Calculated properties

## TiRh3 (Pm-3m)
PET-OMAD-S (machine-learned potential) results
volume per atom: 13.7 Å3/atom
experiment: volume 13.96 Å³/atom (diffraction)

## HfMo2Si6 (C222), (001) surface, 13.0 Å film
PET-OMAD-S (machine-learned potential) results
surface energy: 2.01 J/m²

## rhombohedral In3 O6 Sc1 (R3, No. 146)
MACE-MPA-0 (machine-learned potential) results
Hill shear modulus: 64.80 GPa
modulus of elasticity (Hill average): 170.8 GPa
highest Γ-point phonon frequency of the simulation cell: 584.1 cm-1
E$_{mix}$ (ref. In$_{2}$O$_{3}$ and Sc$_{2}$O$_{3}$, both R$\bar{3}$c): 14.89 meV/atom
Poisson's ratio ν$_{H}$ in the Hill approximation: 0.318
polycrystalline longitudinal elastic wave velocity v$_{l}$: 6.239 km/s

## θ-TaN (P-6m2), (11-20) surface, 5.9 Å film
PBEsol results
work function Φ: 4.44 eV
experiment: TaN (phase not stated): work function 4.3 eV (film, approximate, gate metal)

## rhombohedral ordered In$_{0.5}$Al$_{1.5}$O$_{3}$ (R3, No. 146)
PBE0@PBE results
calculated largest energy gap near the Fermi level: 5.926 eV
calculated occupied-unoccupied gap: 5.926 eV

## layered LiCoO2 (R-3m), neutral Li vacancy, 28-atom cell
PBEsol results
average outward relaxation of the first-neighbor shell around the defect: 0.047 Å
maximum host-atom displacement Δr$_{max}$: 0.081 Å

## O3-type NaCrS2 (R-3m), (11-20) surface, 3.5 Å film
r2SCAN+rVV10 results
remark: doubtful: it includes the strain energy of another functional's geometry
surface energy: 0.80 J/m²

## MgInAlO4 (Imma), neutral O interstitial, 28-atom cell, from the pure elements
SevenNet-l3i5 (machine-learned potential) results
E$_{f}$: 1.29 eV

## GaAlN2 (P3m1), (11-20) surface, 4.7 Å film
HSE06@PBE results
calculated band-gap energy: 2.83 eV

## LaNiPt4 (Cmmm)
r2SCAN results
remark: doubtful: it includes the strain energy of another functional's geometry
formation enthalpy: -0.77 eV per atom

## rhombohedral InSe (indium monoselenide) (R3m, No. 160), two-dimensional crystal, 1-layer
HSE06+D3(BJ) results
calculated band-gap energy: 2.50 eV
experiment: InSe (gamma, layered, R3m): optical gap 1.9 eV (few layers, 2 layers, photoluminescence)

## tetragonal ordered AlP$_{0.4}$As$_{0.6}$ (100) (I$\bar{4}$m2, No. 119), 4.0 Å thick film
r2SCAN+rVV10 results
E$_{vac}$ − E$_{CBM}$: 3.68 eV

## BeZn2S2Se (Imm2), (010) surface, 5.6 Å film
PBEsol results
IP: 5.69 eV

## monoclinic Hf2 S2 Se1 Te1 (Pm, No. 6)
rev-vdW-DF2 results
unit-cell parameter a: 6.261 Å
b-axis lattice constant: 3.716 Å
length of lattice vector c: 6.444 Å

## MgSiAs2O8 (Amm2)
r2SCAN results
unit-cell parameter a: 5.798 Å
b-axis lattice constant: 6.396 Å
length of lattice vector c: 7.230 Å

## D022-TiGa$_{3}$ (100), 3.8 Å thick film
SCAN results
average DOS within approximately ±0.2 eV of the Fermi level: 0.782 states/eV per atom

## MgSiO3 (C2/m)
r2SCAN results
calculated band-gap energy: 5.35 eV
experiment: MgSiO3 (enstatite, Pbca): band gap 8.8 eV (300 K, normal-incidence specular reflectance)

## rhombohedral As1 Cl1 In1 Li1 (R3m, No. 160), iodine substituting for chlorine, 1 out of 7
MACE-MPA-0+D3(BJ) (machine-learned potential) results
ΔE$_{sub}$: 0.71 eV

## trigonal As2 Mn2 Sr1 (P$\bar{3}$m1, No. 164), aluminum substituting for arsenic, 1 out of 12
PBEsol results
remark: not the ground state
average DOS within approximately ±0.4 eV of the Fermi level: 0.820 states/eV per atom
spin polarization near E$_{F}$: -12.74 %
total spin magnetic moment of the cell: 28.11 Bohr magnetons
largest single-site spin moment (m$_{max}$): 2.855 Bohr magnetons

## hexagonal As1 Br2 Rb1 Sn2 (P$\bar{6}$m2, No. 187), selenium substituting for bromine, 1 out of 8
HSE06 results
remark: doubtful
calculated largest energy gap near the Fermi level: 0.309 eV
total spin magnetic moment of the cell: 0.500 Bohr magnetons
largest single-site spin moment (m$_{max}$): 0.050 Bohr magnetons

## InGaPAs (Cm), (010) surface, 6.1 Å film
PBE results
calculated lowest direct band-gap energy E$_{dir}$: 0.666 eV

## tetragonal Al2 Ni1 Ru1 (P4/mmm, No. 123)
r2SCAN results
softest optical mode frequency at q = 0 (negative if unstable): 169.6 cm-1

## Bi5 Sb1 Se9, two-dimensional crystal
PBEsol results
E$_{vac}$ − E$_{CBM}$: 5.07 eV

## hexagonal Na1 Nb1 S1 Se1 (11$\bar{2}$0) (P$\bar{6}$m2, No. 187), 6.8 Å thick film
PET-MAD-S 1.6 (machine-learned potential) results
surface energy: 1.11 J/m²